Compound	Space group	System	Functional	Result	expt.
kanonaite (MnAlSiO5)	-	-	r2SCAN+U	shear modulus G 75 GPa; modulus of elasticity in tension 191 GPa	-
Na5Ag2F8	#71	-	DFT (r2SCAN)	formation energy per atom -2.37 eV per atom	-
Fe5TiS8	R-3m	-	DFT (r2SCAN)	maximum local moment m_max 3.30 Bohr magnetons; μ_0M_s 0.11 T; spin polarization ratio at the Fermi energy (absolute value) 40 %; E(lowest non-FM order) − E(FM) -296 meV per magnetic atom	-
Co2SbTe	#187	-	DFT (r2SCAN)	self-consistent r2SCAN energy-product limit 37 kJ/m³; magnetization μ_0M (r2SCAN) 0.43 T	-
Ta2OsB2	#127	-	DFT (PBE)	volumetric mass density 15.83 g/cm3; signed distance to the hull of all other phases (positive above) 20 meV per atom; cohesive energy E_c 8.08 eV per atom; total density of states (TDOS) at E_F 0.37 per eV per atom	-
RbBiCd2Se4	#164	-	hybrid DFT (HSE06)	calculated band-gap energy 1.53 eV	-
BaCaAl	P63/mmc	-	DFT (r2SCAN)	calculated band-gap energy 0.00 eV	-
TiV2Co3B3	Amm2	-	DFT (r2SCAN)	maximum local moment m_max 1.09 Bohr magnetons; μ_0M_s 0.54 T; spin polarization ratio at the Fermi energy (absolute value) 58 %; E(lowest non-FM order) − E(FM) 47 meV per magnetic atom	-
Cs2AsF5	#8	-	hybrid DFT (HSE06)	calculated minimum vertical gap between the valence and conduction bands 6.28 eV	-
YCu3Al4O12	#204	-	DFT (r2SCAN)	formation energy per atom -2.40 eV per atom	-
Ba2Cu(PO4)2	#12	-	hybrid DFT (HSE06)	formation energy per atom -2.60 eV per atom	-
MnCoCuSn	#216	-	DFT (r2SCAN)	net magnetic moment μ 0.00 μ_B/atom	-
KClO4	Pnma	-	r2SCAN+rVV10	net magnetic moment μ 0.00 μ_B/atom	-
Na2CdSe2	P3m1	-	r2SCAN+rVV10	net magnetic moment μ 0.00 μ_B/atom	-
Mn2BS4	#227	-	DFT (PBE)	average volume per atom 13.8 Å^3/atom	-
Fe2O3	#12	double counting: following, kelvin: 600	PBEsol+DMFT at 600 K	magnetic-ion contribution to the states at the poorer edge of the DMFT gap (0 if there is no gap or a wide band sets it) 39 %	-
Fe2CoPt	#123	-	DFT (r2SCAN)	maximum local moment m_max 3.22 Bohr magnetons; μ_0M_s 1.91 T; spin polarization ratio at the Fermi energy (absolute value) 62 %; E(lowest non-FM order) − E(FM) 165 meV per magnetic atom	-
MgThO3	#161	-	DFT (r2SCAN)	average volume per atom 12.6 Å^3/atom	-
GdNi2Ge2	I4/mmm	-	DFT (PBE)	formation energy per atom -0.69 eV per atom	-
LiMnIO6	#149	-	DFT (r2SCAN)	calculated band-gap energy 2.37 eV	-
TlHgF3	#160	-	DFT (r2SCAN)	volumetric mass density 8.31 g/cm3; cohesive energy E_c 2.76 eV per atom	-
Cu4TiS4	#121	-	r2SCANh	average volume per atom 17.3 Å^3/atom	-
AgNbSe2	#186	-	hybrid DFT (HSE06)	calculated band-gap energy 0.24 eV	-
CaCu3Ni4O12	#204	without spin polarization	DFT (r2SCAN)	average volume per atom 9.0 Å^3/atom	-
Rb4BeP2	C2/m	-	r2SCAN+rVV10	calculated band-gap energy 1.54 eV	-
LiV3(BO3)2(CO3)2	#2	-	DFT (r2SCAN)	net magnetic moment μ 0.30 μ_B/atom	-
Co2FeInSe4	#24	-	DFT (r2SCAN)	E(lowest non-FM order) − E(FM) -78 meV per magnetic atom	-
calcite CaCO3	-	-	DFT (r2SCAN)	average volume per atom 12.3 Å^3/atom	volume = 12.27 Å³/atom (diffraction)
Ta2O3Cl4	#12	-	r2SCAN+rVV10	average volume per atom 20.9 Å^3/atom	-
SrFe2O(BO3)2	#148	-	DFT (r2SCAN)	maximum local moment m_max 3.54 Bohr magnetons; μ_0M_s 0.00 T; E(lowest non-FM order) − E(FM) -230 meV per magnetic atom	-
Li3ScBi2	#122	-	hybrid DFT (HSE06)	calculated minimum vertical gap between the valence and conduction bands 1.66 eV	-
MgInSe2	I-4	-	r2SCAN+rVV10	volumetric mass density 4.11 g/cm3; signed distance to the hull of all other phases (positive above) 212 meV per atom; cohesive energy E_c 3.31 eV per atom	-